Benchmark for C10H14FeN4O12 (P-1)

### Volume
| source | value | notes |
|---|---|---|
| r2SCAN+rVV10 | 8.628 Å³/atom | calculated |
| rVV10 | 8.922 Å³/atom | calculated |
| measured | 9.23 Å³/atom | 292 K, diffraction |